First-principles data

compound  space group  theory  volume in a learned potential, at its own relaxed structure [Å³ per atom]  formation energy in a learned potential, at its own relaxed structures [eV per atom]  energy above rivals in a learned potential, at its own relaxed structures [meV per atom]  observed
Na$_2$Rh$_2$Sn  P-3m1  the learned potential PET-MAD, at its own relaxed structure and not DFT's  21.33  -0.085  166  -
EuB$_8$O$_7$N$_4$  P1  the learned potential PET-OMATPES, at its own relaxed structure and not DFT's  10.35  -2.172  58  -
Ba2FeB2N4  R-3m  the learned potential PET-OMATPES, at its own relaxed structure and not DFT's  16.25  -0.598  471  -
Rh$_2$TiRuTe$_6$  P-31c  the learned potential PET-MAD, at its own relaxed structure and not DFT's  23.81  -0.535  18  -
Th$_2$Fe$_{15}$Be$_2$  R-3m  the learned potential PET-OMATPES, at its own relaxed structure and not DFT's  13.85  0.068  104  -
Sr$_2$GaOsO$_6$  R-3m  the learned potential PET-MAD, at its own relaxed structure and not DFT's  11.98  -2.257  12  -
KGaSn$_2$S$_6$  P1  the learned potential PET-MAD, at its own relaxed structure and not DFT's  26.88  -0.771  20  -
NaFeH2TeO5  Ima2  the learned potential PET-OMATPES, at its own relaxed structure and not DFT's  12.01  -1.319  49  -
scandium chloride (ScCl$_3$)  P6$_3$/mcm  the learned potential PET-MAD, at its own relaxed structure and not DFT's  28.57  -2.382  72  ScCl3 (R-3): volume = 26.11 Å³/atom (293 K, diffraction), formation enthalpy = -922 kJ/mol (298 K)
SrPt$_3$Sb$_2$  P6/mmm  the learned potential PET-MAD, at its own relaxed structure and not DFT's  21.69  -0.567  178  -
NdHoSc$_2$O$_6$  Amm2  the learned potential PET-OMat, at its own relaxed structure and not DFT's  12.51  -3.455  77  -
KNaBa$_2$Fe$_2$O$_6$  P-3m1  the learned potential PET-OMATPES, at its own relaxed structure and not DFT's  17.66  -1.944  187  -
PbFe$_2$O$_5$  R-3m  the learned potential PET-OMATPES, at its own relaxed structure and not DFT's  12.48  -1.157  187  -
ScHfTe  P4/nmm  the learned potential PET-MAD, at its own relaxed structure and not DFT's  22.56  -0.731  177  -
Mo3NiRu2P3  Amm2  the learned potential PET-OMATPES, at its own relaxed structure and not DFT's  13.12  -0.522  32  -
Pd3TiTe6  P-31c  the learned potential PET-MAD, at its own relaxed structure and not DFT's  24.30  -0.478  34  -